* GeMo2O6 (#136): r2SCAN+rVV10 width of the spectral range with hyperbolic behavior 0.00 eV, CIELAB chroma 9, L* 48, red–green coordinate a* 6, CIELAB b* -6, planar-surface αs 75 %
* TaVP4 (#12): r2SCAN, with independent particles k (film, λ = 365 nm) 2.44, film n at 365 nm 4.11
* Y4As3Se (#221), spin-orbit: if heavy: r²SCAN lowest principal value of ρe-ph at room temperature from r2SCAN with any correction for spin-orbit interaction 19.09 μΩ cm, r2SCAN electrical resistivity anisotropy ratio (max/min, including any SOC correction) 1.00, electron-phonon resistivity at 77 K in the Ziman approximation 2.61 μΩ cm, temperature coefficient of the phonon-limited resistivity at room temperature (r2SCAN, with any spin-orbit correction) 0.367 % per K, electron Drude lifetime τD at room temperature from r2SCAN, with spin–orbit correction if any 18.6 fs, plasma frequency (r2SCAN, with any SOC correction) 3.71 eV
* In8TeS7 (#160): HSE computed band gap including spin-orbit coupling 1.56 eV
* Cr3TiO6 (#1): r2SCAN+U formation enthalpy -2.55 eV per atom
* HfV3O8 (#29): r2SCAN+U formation enthalpy -2.81 eV per atom
* Mg3P8Te3 (#11): r2SCAN+rVV10 net magnetization 0.00 μB/atom
* Ca16Si14BAsN32 (P2), (021) surface: r²SCAN (remark: may be polar) surface energy 1.74 J m⁻²
* InGa3N4 (#115), temperature: 300: r²SCAN lattice contribution to the c-axis thermal conductivity at room temperature from Boltzmann transport theory at the r2SCAN level 65.08 W/mK; vs lab value: In0.25Ga0.75N (alloy, P63mc): thermal conductivity = 2.8 W/(m K) (film, 608 nm, 295 K, time-domain thermoreflectance)
* Y2TiS5 (#55): rev-vdW-DF2 atomic volume 19.6 Å³/atom
* Pb4Bi3 (R-3), (10-11) surface: r2SCAN+rVV10 surface energy 0.45 J m⁻²
* KNa8V3O3S9 (#4), temperature: 300: r²SCAN four-phonon scattering rate of heat-carrying phonons normalized to their total rate at room temperature (Boltzmann equation, r2SCAN functional) 19.0 %, Λ50 at room temperature (phonon BTE, r2SCAN) 12.5 nm